Task: estimate the DFT-PBEsol result for LiLa2TaO6 (P21/c).
Answer: shortest O–neighbor distance in the first coordination shell 1.985 angstrom and maximum first-shell O–neighbour separation r_max 2.460 angstrom

Q: What does AM05 give for Co2NiPt (I4/mmm) (constrained to the Co2NiCu lattice)?
A: The calculated band-gap energy is 0.00 eV.

Q: What does PBE+D3(BJ) give for W2MoS3Se3 (Cm) (-1.6% biaxial strain in the (001) plane)?
A: The calculated smallest valence-to-conduction band gap at the same k-point is 1.498 eV.

Task: estimate the DFT (r2SCAN) result for NiSi (P4/mmm).
Answer: average DOS within approximately ±0.4 eV of the Fermi level 0.294 states/eV per atom

Q: What does PBE+D4 give for a sheet of In2Te3?
A: The work function Φ is 5.34 eV.

Task: estimate the DFT (LDA) result for LaAgSeTe (R3m) (remark: doubtful: it includes the strain energy of another functional's geometry).
Answer: formation energy per atom -1.03 eV/atom

Q: What does DFT-PBE give for ScFe3Mn3Sn6 (P6mm) (+1.5% biaxial strain in the (0001) plane)?
A: The (0001) out-of-plane strain is -0.653 %.

As measured, TiO (monoclinic vacancy-ordered TiO, C2/m) has a = 5.862, b = 4.143, c = 9.342 Å (A12/m1 setting, X-ray powder diffraction, on the paper's own axes). As measured, unstrained TiO (α, monoclinic, C2/m) has a density of 4.93 g/cm³ (theoretical density).
Task: estimate the DFT-PBE result for monoclinic TiO (C2/m) (-1% biaxial strain in the (001) plane).
Answer: lattice parameter along the a axis 9.239 angstrom, b 4.126 angstrom, cell parameter along the c axis 5.889 angstrom, density ρ 4.947 g/cm^3, ⟨dNN⟩ 2.038 angstrom and shortest O–neighbor distance in the first coordination shell 1.997 angstrom

Q: What does DFT-PBEsol give for Co3NiSi8 (Cmmm) ((001) in-plane biaxial strain of +0.8%)?
A: The average DOS within approximately ±0.4 eV of the Fermi level is 0.263 states/eV per atom, the energy difference ΔE with respect to the unstrained lattice is 1.695 meV per atom and the mean in-plane normal stress in the tension-positive convention is 2.642 GPa.

Task: estimate the LDA+U result for MnCl2 (P-3m1) (constrained to the TiCl2 lattice).
Answer: calculated band-gap energy 1.86 eV

Task: estimate the DFT-PBEsol result for O3-NaScO2 (R-3m) ((0001) in-plane biaxial strain of +4.5%) (remark: without LO-TO splitting).
Answer: top zone-centre optical mode 487 cm⁻¹

Q: What does DFT (r2SCAN) give for Pb2Ge (Fm-3m)?
A: The average DOS within approximately ±0.2 eV of the Fermi level is 0.289 states/eV per atom and the mean Fermi speed is 7.753 10⁵ m/s.

Task: estimate the DFT-PBE result for Al2NP (P-4m2).
Answer: density ρ 2.747 g/cm^3, ⟨dNN⟩ 2.106 angstrom, lattice parameter along the a axis 3.553 angstrom, cell parameter along the c axis 9.477 angstrom and mean bond length between the Al site and its 4 nearest neighbours 2.150 angstrom

In experiments on unstrained BN (hexagonal, AA' stacking, P63/mmc), the highest zone-centre phonon is 1366 cm⁻¹ (Raman spectroscopy).
Task: estimate the GFN1-xTB (tight binding) result for w-BN (P63mc) ((10-10) biaxial strain, ε∥ = +2%, ε⊥ = 0) (remark: without LO-TO splitting).
Answer: top zone-centre optical mode 1008 cm⁻¹

Task: estimate the DFT-PBEsol result for HfZrNb2N4 (Pmm2) ((001) in-plane biaxial strain of -2%).
Answer: calculated band-gap energy 0.00 eV

Q: What does DFT-PBEsol give for SiGe (R3m) ((0001) in-plane biaxial strain of +1%)?
A: The energy difference ΔE with respect to the unstrained lattice is 2.506 meV per atom and the mean in-plane normal stress in the tension-positive convention is 1.858 GPa.

As measured, CdTe (F-43m) has a volume of 34.01 Å³/atom (diffraction).
Task: estimate the DFT-PBEsol result for wurtzite CdTe.
Answer: volume 33.9 A^3/atom

When PbZrO3 (Amm2) is measured, a = 4.134, b = 5.89, c = 5.897 Å (diffraction, on the paper's own axes). When unstrained PbZrO3 (Pbam) is measured, the density is 8.3 g/cm³.
Task: estimate the DFT (r2SCAN) result for PbZrO3 (Amm2) ((001) in-plane biaxial strain of -1.6%).
Answer: lattice parameter along the a axis 4.072 angstrom, b 5.801 angstrom, cell parameter along the c axis 6.114 angstrom, density ρ 7.966 g/cm^3, ⟨dNN⟩ 2.092 angstrom and shortest Zr–neighbor distance in the first coordination shell 2.011 angstrom

Task: estimate the DFT-PBEsol result for Zr6Al2CO (C2/m) ((001) in-plane biaxial strain of -1.2%).
Answer: maximum first-shell C–neighbour separation r_max 2.287 angstrom and (001) out-of-plane strain 0.828 %

Q: What does DFT-PBE give for κ-carbide Co3AlC?
A: The incompressibility is 234 GPa.

Q: What does DFT-PBE give for Ti3Fe3C (Fd-3m)?
A: The lattice parameter along the a axis is 11.17 angstrom.

Q: What does DFT-PBE give for GaPO4 (I-4)?
A: The ΔE relative to P3121 is -11.25 meV per atom.

Q: What does DFT-PBEsol give for an atomically thin sheet of WMoS4 (+1.5% in-plane uniaxial strain perpendicular to the shortest lattice vector)?
A: The energy difference ΔE with respect to the unstrained lattice is 2.600 meV per atom and the uniaxial stress (tension positive) is 2.024 N/m.

In the lab, unstrained BaYMn2O5 (P4/nmm) shows a saturation moment per atom of 0.1056 μB (powder, magnetization).
Q: What does DFT (r2SCAN) give for BaYMn2O5 (P4/mmm) (uniaxial [001] strain of +2.4%) (remark: not the ground state)?
A: The net magnetic moment μ is 0.97 Bohr magnetons per atom.

Task: estimate the LAK result for AlCu2InO4 (P2/m).
Answer: calculated band-gap energy 1.39 eV

Task: estimate the PBEsol+D3(BJ) result for Na3Sb (Pmm2) (remark: doubtful).
Answer: mean Fermi speed 6.690 10⁵ m/s

Q: What does PBE+D3 give for GaAlNSb (Pmm2)?
A: The volume is 18.7 A^3/atom.

Q: What does DFT-PBE give for Li3As (P63/mmc)?
A: The second-order elastic constant C33 is 91.21 GPa, the second-order elastic constant C44 is 21.31 GPa, the polycrystalline Poisson's ratio ν (Hill average) is 0.167, the longitudinal wave velocity of the polycrystalline aggregate is 5.522 km s⁻¹, the polycrystalline transverse sound velocity is 3.492 km s⁻¹ and the Debye temperature (elastic) is 453.3 K.

In experiments on unstrained MnHg (Pm-3m), the ordered moment is 3.7 μB (powder, for Mn, neutron diffraction).
Task: estimate the DFT-PBE result for B2 MnHg ((111) in-plane biaxial strain of +1.5%).
Answer: average DOS within approximately ±0.4 eV of the Fermi level 0.619 states/eV per atom, highest spin magnetic moment among all atomic sites 3.855 μ_B, energy difference ΔE with respect to the unstrained lattice 3.765 meV per atom and mean in-plane normal stress in the tension-positive convention 2.332 GPa

Task: estimate the LAK result for an atomically thin sheet of NbOBrI (biaxial in-plane strain ε = +0.75%).
Answer: calculated band-gap energy 1.20 eV

Task: estimate the DFT-PBEsol result for BaSrTi2O6 (Fm-3m) (+1.5% biaxial strain in the (111) plane).
Answer: volume 12.5 A^3/atom

Q: What does GW (G0W0 from PBE) give for Mg3ZnO4 (Pm-3m)?
A: The calculated band-gap energy is 4.46 eV.